Crystal	Symmetry	System	measured	Theory	Result
Al$_2$VO$_4$(PO$_4$)	No. 5	-	-	r2SCAN	E$_{form}$ -2.8 eV/atom
CoBe$_4$	No. 164	-	-	r2SCAN	atomic volume 9 Å^3/atom
Pb$_2$CuIn$_3$Se$_7$	No. 8	-	-	HSE06	calculated electronic band gap 1.0 eV
ordered Cs$_{0.5}$Rb$_{0.5}$CuSe	No. 11	-	-	HSE06	calculated electronic band gap 2.5 eV
rock-salt AgO	-	wavelength: 633, thickness: 10	-	r2SCAN	b* 20; C* (CIE L*C*h) 21; solar absorptance of a flat surface 15 %; visible light transmission (VLT) at 10 nm film thickness 77 %; hyperbolic bandwidth 0.00 eV; 633 nm reflectivity contrast between light polarizations 0 points
ScPtP	No. 187	-	-	r2SCAN	atomic volume 17 Å^3/atom
Zn$_2$SbP$_2$I	No. 15	-	-	r²SCAN+rVV10	atomic volume 24 Å^3/atom
low-temperature monoclinic BaBiO$_3$	No. 14	-	volume = 16.36 Å³/atom (diffraction)	r2SCAN	atomic volume 17 Å^3/atom